At the PET-OMat-S+D3(BJ) (machine-learned potential) level, Janus SnSSe in P3m1, No. 156 (-0.8% biaxial strain in the (0001) plane) shows a mean atomic volume of 24.0 A^3/atom.
According to LDA, 1T-titanium diselenide (at 2 GPa) has a mean atomic volume of 19.1 A^3/atom. When TiSe2 (P-3m1) at ambient pressure is measured, the volume is 21.60 Å³/atom (diffraction).
At the SevenNet-0 (machine-learned potential) level, ZrN in P63/mmc (+0.5% uniaxial strain along [0001]) shows a mean atomic volume of 12.7 A^3/atom. When unstrained ZrN (Fm-3m) is measured, the volume is 11.99 Å³/atom (diffraction).
At the PBEsol level, Co3Sn2S2 in R-3m (-3% biaxial strain in the (11-20) plane) shows a mean atomic volume of 14.5 A^3/atom. In the lab, unstrained Co3Sn2S2 (R-3m) shows a volume of 15.54 Å³/atom (diffraction).
At the PBEsol level, monoclinic GeSi₂N₄ in Pm, No. 6 shows a mean atomic volume of 11.1 A^3/atom.
At the PET-OMAD-S (machine-learned potential) level, orthorhombic tantalum vanadium nitride (TaVN₂) in Pmm2, No. 25 (-2% uniaxial strain along [100]) shows a mean atomic volume of 9.5 A^3/atom.
According to PBEsol, monoclinic yttrium niobate has a mean atomic volume of 12.1 A^3/atom. As measured, it has a volume of 12.22 Å³/atom (diffraction).
At the PBEsol level, orthorhombic niobium molybdenum oxide (Nb₃MoO₈) in Cmmm, No. 65 (-3% biaxial strain in the (100) plane) (remark: doubtful: it relaxed to a cell whose proportions differ from the given one's by over 8%) shows a mean atomic volume of 10.9 A^3/atom.
According to SevenNet-0 (machine-learned potential), tetragonal GST124 in I-4m2, No. 119 has a mean atomic volume of 32.5 A^3/atom.
According to PET-OMAD-S (machine-learned potential), orthorhombic intermetallic NbMo in Cmmm, No. 65 has a mean atomic volume of 16.3 A^3/atom.
At the SevenNet-l3i5 (machine-learned potential) level, NaBrF in I4/mmm shows a mean atomic volume of 20.0 A^3/atom.
According to LDA, Al3P2As in P3m1 has a mean atomic volume of 20.9 A^3/atom.
According to CHGNet 0.3.0 (machine-learned potential), cubic perovskite SrNbO₃ in Pm-3m, No. 221 has a mean atomic volume of 13.7 A^3/atom. Measurements on SrNbO3 (Pnma) find a volume of 13.07 Å³/atom (diffraction).
At the PET-OMat-S (machine-learned potential) level, beta-Si3N4 in P63/m shows a mean atomic volume of 10.6 A^3/atom. In the lab, it shows a volume of 10.42 Å³/atom (diffraction).
At the PET-OMat-S (machine-learned potential) level, orthorhombic AuTe₂Cl in Cmcm, No. 63 (at 0.5 GPa) shows a mean atomic volume of 27.8 A^3/atom. In experiments on AuTe2Cl (Cmcm) at ambient pressure, the volume is 26.16 Å³/atom (diffraction).
According to PBE, orthorhombic lithium cadmium tin sulfide (Li₂CdSnS₄) in Pmn2₁, No. 31 (-1.5% biaxial strain in the (010) plane) has a mean atomic volume of 23.0 A^3/atom. When unstrained Li2CdSnS4 (Pmn21) is measured, the volume is 22.48 Å³/atom (296 K, diffraction).